Computed values

Crystal	Space group	System	observed	Theory	Remark	Result
PtCu$_5$	P$\bar{3}$m1	-	-	GGA-PBE	-	density of states within about 0.2 eV of the Fermi energy 0.334 states/eV per atom
LaYO$_3$	P$\bar{3}$m1	(10$\bar{1}$0)-plane biaxial strain: +1%, cell clamped out of plane	-	MACE-MPA-0 (machine-learned potential)	without LO-TO splitting	highest phonon wavenumber at q = 0 (without LO–TO splitting) 549 cm⁻¹
MgZn$_2$O$_3$	Imm2	biaxially strained by +3% in the (001) plane	-	GGA-PBE	-	lowest Γ-point phonon frequency excluding acoustic modes (imaginary reported as negative) 125.6 cm⁻¹; mean clamped-ion dielectric constant 4.171; zero-frequency electronic refractive index (directional average) 2.042
As$_2$STe$_2$	R3m	-	-	revPBE+D3(BJ)	-	enthalpy of formation -0.1 eV/atom
SrPbTi2O6	P4/mmm	-	-	GGA-PBE	-	atomic volume 12 Å³ per atom
HfSi$_7$C$_8$	P3m1	-	-	PET-OMat-S (machine-learned potential)	-	atomic volume 11 Å³ per atom
ZnO	-	sheet	-	PET-OMat-S (machine-learned potential)	-	mean 2D Young's modulus 59.24 N/m
VSnHfSe$_6$	P3m1	-	-	rev-vdW-DF2	-	density of states within about 0.2 eV of the Fermi energy 0.347 states/eV per atom; degree of spin polarisation around E$_F$ 66.07 %; largest single-site spin moment (m$_{max}$) 1.316 μB
Cd$_2$SeS	R3m	-	-	SevenNet-0 (machine-learned potential)	-	atomic volume 28 Å³ per atom
YTaO4	Cmmm	-	-	DFT-LDA	doubtful	effective mass of electrons 0.86 m₀
1T-NiTe$_2$	P$\bar{3}$m1	biaxially strained by +1% in the (0001) plane	-	PBE+D3(BJ)	-	out-of-plane strain normal to (0001) -1.051 %
BiGaS$_2$Te	Imm2	-	-	WC	doubtful: it includes the strain energy of another functional's geometry	enthalpy of formation -0.2 eV/atom
AgBiO$_2$	C2/c	-	-	GGA-PBE	-	enthalpy of formation -0.7 eV/atom
Na4VTeO6	P-1	-	-	PBE+U	-	enthalpy of formation -2.0 eV/atom
MgZnO$_2$	P3m1	33% unlike-species pairs, P3m1 ordering	-	GGA-PBEsol	-	enthalpy of formation -2.1 eV/atom
L12 PdCu3	Pm-3m	+1% biaxial strain in the (001) plane	-	DFT-LDA	doubtful	average Fermi velocity 7.069 10⁵ m/s
WMo$_3$O$_{12}$	Pm	+2.25% [010]/[100] shear strain	-	DFT-LDA	-	effective mass of electrons 0.85 m₀
HfZrVO$_6$	P3m1	-	-	GGA-PBEsol	-	atomic volume 10 Å³ per atom
CoCuAl$_2$	Pmc2$_1$	-	-	GGA-PBEsol	-	enthalpy of formation -0.3 eV/atom
Ba2ZrTiO6	P4mm	+3% biaxial strain in the (001) plane, other dimensions held	-	GGA-PBEsol	-	lowest Γ-point phonon frequency excluding acoustic modes (imaginary reported as negative) -94.87 cm⁻¹; mean clamped-ion dielectric constant 5.349; zero-frequency electronic refractive index (directional average) 2.313; n$_e$ − n$_o$ -0.088
TiVO$_4$	-	2D slab, -0.75% in-plane uniaxial strain perpendicular to the shortest lattice vector	-	GGA-PBE	-	work function Φ 6.3 eV
Cu3Au-type Pt$_3$Sn	-	under an applied pressure of 6 GPa	Pt3Sn (L1_2, Pm-3m) at ambient pressure: a = 4 Å	r2SCAN meta-GGA	-	cell length a 3.996 Å; density 18.32 g/cc; mean NN distance 2.826 Å; shortest Pt–neighbor distance in the first coordination shell 2.826 Å; distance from Pt to its farthest first-shell neighbor 2.826 Å; relative volume change -2.480 %
CuCr2S4	Fd-3m	-	volume = 16.86 Å³/atom (diffraction)	r2SCAN meta-GGA	-	atomic volume 17 Å³ per atom
L12 ScAl$_3$	-	-	-	optB86b-vdW	doubtful	average Fermi velocity 7.402 10⁵ m/s
FePtPdNi	Pmmm	-	-	WC	-	density of states within about 0.2 eV of the Fermi energy 0.878 states/eV per atom; average Fermi velocity 3.208 10⁵ m/s; degree of spin polarisation around E$_F$ -54.70 %; largest single-site spin moment (m$_{max}$) 3.080 μB
HfNiGe5	P4/mmm	-	-	GGA-PBEsol	-	density of states within about 0.2 eV of the Fermi energy 0.652 states/eV per atom
Rb$_2$GeSe$_3$	C2/m	under uniaxial strain of -2.4% in the [001] direction, other dimensions fixed	-	DFT-LDA	-	effective mass of electrons 0.92 m₀
Fe$_3$Co$_3$Ni$_4$	P4mm	-	-	GGA-PBE	-	density of states within about 0.2 eV of the Fermi energy 0.819 states/eV per atom; degree of spin polarisation around E$_F$ -58.70 %; largest single-site spin moment (m$_{max}$) 2.649 μB
Ga$_5$As$_4$Sb	R3m	-	-	GGA-PBEsol	-	cell length a 4.070 Å; cell parameter along the c axis 49.88 Å; density 5.363 g/cc; mean NN distance 2.466 Å; shortest Sb–neighbor distance in the first coordination shell 2.561 Å; distance from Sb to its farthest first-shell neighbor 2.641 Å
half-Heusler NbFeSb	-	-	-	GGA-PBEsol	-	enthalpy of formation -0.3 eV/atom
Nb$_3$AsP$_2$	C2	biaxially strained by +2.4% in the (100) plane	-	GGA-PBEsol	-	atomic volume 17 Å³ per atom
HfSi$_3$C$_2$Ge$_2$	P3m1	under an applied pressure of 6 GPa	-	GGA-PBEsol	-	density of states within about 0.2 eV of the Fermi energy 0.362 states/eV per atom